compound, space group, case, theory, remark, result, expt.
tetragonal HfZrO4 (HZO), "I-4m2, #119", "(100)-oriented surface, thickness t = 4.0 Å", DFT (PBE), -, electron affinity 2.96 eV, -
monoclinic As1 Ge2 P1, "Cm, #8", "free-standing 2D crystal, layer count 1", PBE+D3, doubtful, ionization potential 5.28 eV, -
Ruddlesden–Popper Cs2CdCl4, I4/mmm, "(100) surface, 8.1 Å film", DFT (PBE), -, mean distance to the nearest neighbour 2.863 Å; distance between the film's outermost nuclei 5.723 Å; shortest distance between two atoms 2.548 Å, -
fluorite-type Al2Cu, -, -, DFT (PBEsol), -, volume 15.6 Å³ per atom, Al2Cu (I4/mcm): volume 14.96 Å³/atom (diffraction)
orthorhombic Cd1 F2 H6 Mg3, "Amm2, #38", -, DFT (PBE), doubtful: it includes the strain energy of another functional's geometry, energy of mixing from Mg3CdF8 and Mg3CdH8 in the Cmmm structure -9.993 meV/atom, -
orthorhombic OsSb2 (osmium diantimonide), "Pnnm, #58", "point defect Nb_Os, sublattice concentration 1/8", DFT (r2SCAN), -, net spin moment of the cell 1 μB; largest spin moment on one atom 0.585 μB, -
trigonal Hg8 S3 Se1 Te4, "P3m1, #156", -, DFT-LDA, -, density 8.043 g/cm³; mean distance to the nearest neighbour 2.608 Å; lattice constant a 8.723 Å; lattice constant c 7.175 Å; mean distance from Se to its 4 nearest neighbours 2.674 Å; mean distance from S to its 4 nearest neighbours 2.579 Å, -
trigonal LaYO3 (lanthanum yttrium oxide), "P3m1, #156", "(11-20)-oriented surface, thickness t = 3.8 Å", PBE0@PBE, -, calculated smallest direct gap 5.310 eV, -
anti-CdI2-type tantalum hemicarbide, -, "neutral point defect Va_C, 27-atom supercell", DFT (r2SCAN), -, mean outward shift of the defect site's first shell of neighbours 0.039 Å; largest shift of a host atom 0.039 Å, -
rhombohedral Bi1 Se1 Te1 Tl1, "R3m, #160", "neutral point defect Va_Bi, 28-atom supercell", DFT-LDA, -, mean outward shift of the defect site's first shell of neighbours 0.091 Å; largest shift of a host atom 0.200 Å, -
rhombohedral Ge1 Ru4 Si3, "R3, #146", "neutral point defect Va_Ru (next to 2 Ge, 6 Ru and 5 Si), 32-atom supercell", DFT (r2SCAN), -, mean outward shift of the defect site's first shell of neighbours -0.069 Å; largest shift of a host atom 0.216 Å, -
RbKS3, Cmc21, "(100) surface, 11.0 Å film", DFT (r2SCAN), -, surface energy 0.30 J/m², -
In2Ga2TeS3, R3m, -, PBE+D3(BJ), -, density 4.788 g/cm³; mean distance to the nearest neighbour 2.520 Å; lattice constant a 3.858 Å; lattice constant c 47.86 Å; mean distance from S to its 3 nearest neighbours 2.457 Å; mean distance from Te to its 3 nearest neighbours 2.792 Å, -
rhombohedral Al1 C2 Ti1, "R-3m, #166", "neutral point defect Va_Ti, 28-site supercell, all Δμ = 0 relative to the elemental phases", DFT (PBE), -, formation energy 8.00 eV, -
Sc3In2N5, C2/m, "(100) surface, 9.2 Å film", HSEsol, -, work function 5.26 eV, -
rosiaite (lead metaantimonate), -, "neutral point defect Va_O, 27-site supercell, all Δμ = 0 relative to the elemental phases", DFT (r2SCAN), -, formation energy 3.72 eV, -
hexagonal Mo1 Se1 Te1, "P63mc, #186", "free-standing 2D crystal, layer count 4", DFT-LDA, -, cleavage energy 0.34 J/m², -
tetragonal Bi2O2Se (bismuth oxyselenide), "I4/mmm, #139", -, DFT (PBE), -, volume 19.5 Å³ per atom, volume 18.49 Å³/atom (diffraction)
hexagonal C1 Re2, "P63/mmc, #194", "(10-10)-oriented surface, thickness t = 7.4 Å", DFT (PBEsol), doubtful: it includes the strain energy of another functional's geometry, surface energy 4.14 J/m², -
orthorhombic As2 Ga3 Sb1, "Imm2, #44", -, DFT (r2SCAN), -, lattice constant a 4.118 Å; lattice constant b 12.35 Å; lattice constant c 5.820 Å; density 5.396 g/cm³; mean distance to the nearest neighbour 2.484 Å; mean distance from Ga to its 4 nearest neighbours 2.523 Å, -
InCu3O2, R-3m, -, SevenNet-l3i5 (machine-learned potential), -, volume 15.5 Å³ per atom, -
hexagonal Ge1 La1 Ru3 Si1, "P63/mmc, #194", -, DFT (r2SCAN), -, density of states within about 0.4 eV of the Fermi level 0.815 states/eV per atom, -
wurtzite tin carbide, -, "(10-10)-oriented surface, 15.4 Å layer with hydrogen surface passivation", DFT (r2SCAN), -, ionization potential 4.59 eV, -
rock-salt RbF, Fm-3m, "(001) surface, 23.0 Å film", PBE+D3(BJ), doubtful: it includes the strain energy of another functional's geometry, surface energy 0.27 J/m², -
orthorhombic Ca2 Sn1 Zn1, "Amm2, #38", "(010)-oriented surface, thickness t = 8.7 Å", DFT-LDA, -, work function 3.26 eV, -
rhombohedral CsGeCl3, R3m, -, SevenNet-l3i5+D3(BJ) (machine-learned potential), -, volume 31.2 Å³ per atom, -
Hg2Sb2Te5, P-3m1, "neutral Hg-on-Te antisite (next to 6 Hg), 36-atom cell", PBE+D3(BJ), -, density of states within about 0.4 eV of the Fermi level 0.336 states/eV per atom, -
RuOCl2, Immm, "sheet, 3 layers", DFT-LDA, doubtful, cleavage energy 0.12 J/m², -
cubic Cs2 F6 Mo1 Tl1, "Fm-3m, #225", "(110)-oriented surface, thickness t = 10.1 Å", DFT-LDA, -, electron affinity 2.54 eV, -
rhombohedral C1 Ge1 Si2, "R3m, #160", "neutral point defect Si_C, 28-site supercell, all Δμ = 0 relative to the elemental phases", DFT (PBEsol), -, formation energy -0.19 eV, -
Bi2 S3 Sb2 Se1 Te2, -, free-standing 2D crystal, DFT (r2SCAN), doubtful: the cell and its end members may not have kept one structure, energy of mixing from BiSbSe2Te and BiSbS2Te as such sheets -5.429 meV/atom, -
trigonal C3 Hf1 Ti2, "P-3m1, #164", "point defect Sc_Hf, sublattice concentration 1/4", DFT (r2SCAN), -, lattice constant a 3.144 Å; lattice constant c 7.671 Å; mean distance from the doped site to its 6 nearest neighbours 2.287 Å; change in volume per atom -0.090 %, -